Task: estimate the vdW-DF2 result for BaIrRh2In4 (space group C2/m).
Answer: mean density of states in a window of roughly ±0.4 eV centred on EF 0.571 states/eV per atom

Task: estimate the r2SCAN+rVV10 result for the (010) surface of LuSeO3F (space group No. 11) (13.8 Å slab) (remark: doubtful: the cells may differ in a second way, such as a distortion that only some of them made, so their differences needn't come from the stated change).
Answer: calculated direct band gap 4.528 eV

Q: What does r²SCAN give for the (110) surface of Y4RuCu3 (space group No. 123) (12.0 Å slab)?
A: The surface energy per unit area is 1.28 J/m^2.

Q: What does LDA give for CrB-type ScSi?
A: The mean density of states in a window of roughly ±0.4 eV centred on EF is 0.546 states/eV per atom.

Q: What does HSE06 give for P substituting for N in AgNCO (space group R-3) (1 in 6)?
A: The a-axis length is 16.36 Å, the cell length c is 5.825 Å, the average of the 2 shortest interatomic distances from the doping site is 1.545 Å and the volume change per atom is 4.868 %.

Task: estimate the PBEsol+D3(BJ) result for BiSeBr (space group P63mc).
Answer: calculated energy gap 1.27 eV
Experimentally, BiSeBr (Pnma) has a band gap of 1.5 eV (experimental value quoted from Springer Materials).

Q: What does GAM give for V_{Sc}^{×} (13-fold site) in Sc2Ni3Sn2 (space group No. 160) (pure-element reservoirs, 28-atom supercell) (remark: doubtful: it includes the strain energy of another functional's geometry)?
A: The E_form is 3.24 eV.

Q: What does TPSSh give for RuAgAuO5 (space group No. 44)?
A: The calculated energy gap is 1.32 eV.